Calculated properties

Q: What does rev-vdW-DF2 give for PtNiO₄ [#12] ((100) biaxial strain, ε = -1%)?
A: The energy relative to the unstrained cell is 2.750 meV/atom and the mean in-plane stress, positive in tension is -4.108 GPa.

Task: estimate the PBEsol result for TiTaCo₃Al₃ [#25] (pressure: 1.5 GPa).
Answer: volume 13.1 Å³ per atom

Task: estimate the SevenNet-l3i5 (machine-learned potential) result for NaLiTa₂O₆ [#146] (remark: without LO-TO splitting).
Answer: top optical phonon 904 cm⁻¹

Q: What does GFN1-xTB (tight binding) give for In₃GaN₄ [#160]?
A: The elastic constant C44 is 31.84 GPa, the Poisson's ratio (Hill average) is 0.316, the Vickers hardness (empirical estimate) is 5.114 GPa, the longitudinal speed of sound in a polycrystal is 4.557 km/s, the transverse speed of sound in a polycrystal is 2.364 km/s and the elastic Debye temperature is 311.9 K.

In the lab, unstrained YTaO4 (C2/c) shows a band gap of 5.0 eV (transmittance).
Q: What does HSE06@PBE give for M'-YTaO₄ [#13] ((001) biaxial strain, ε = -2.4%)?
A: The theoretical smallest direct gap is 6.317 eV.

Q: What does rigid-ion Morse (force field) give for CoFe₂O₄ [#227] ((001) biaxial strain, ε∥ = -3%, ε⊥ = 0)?
A: The energy relative to the unstrained cell is 24.12 meV/atom and the mean in-plane stress, positive in tension is -13.34 GPa.

Q: What does PET-OMat-S (machine-learned potential) give for HfNb₇N₈ [#10]?
A: The volume is 11.2 Å³ per atom.

Q: What does PBE give for Cs₂CdPbBr₆ [#225] ((001) biaxial strain, ε = -1%)?
A: The mean electron mass is 0.26 electron masses.

Q: What does LDA (VWN) give for Cu₂NiIn [#216] (pressure: 10 GPa)?
A: The density of states within about 0.2 eV of the Fermi level is 0.403 states/eV per atom and the mean Fermi velocity is 8.503 10⁵ m/s.

Task: estimate the PBE result for InAl₅Sb₆ [#157] ((101̄0) biaxial strain, ε = -2.4%).
Answer: lattice constant c 7.131 Å, density 4.494 g/cm³, mean distance to the nearest neighbour 2.672 Å, shortest distance from Al to its first shell of neighbours 2.645 Å, longest distance from Al to its first shell of neighbours 2.699 Å and strain normal to the (10-10) plane 1.736 %

Q: What does PBEsol give for HfTi₂NbN₄ [#10]?
A: The density is 8.670 g/cm³, the mean distance to the nearest neighbour is 2.144 Å, the lattice constant a is 5.297 Å, the lattice constant b is 3.055 Å, the lattice constant c is 5.308 Å and the β of the conventional cell is 109.3 °.

When unstrained MgTe (β, wurtzite, P63mc) is measured, the band gap is 3.49 eV (direct).
Q: What does PBE give for wurtzite MgTe ((0001) biaxial strain, ε = +1.5%)?
A: The theoretical smallest direct gap is 2.196 eV.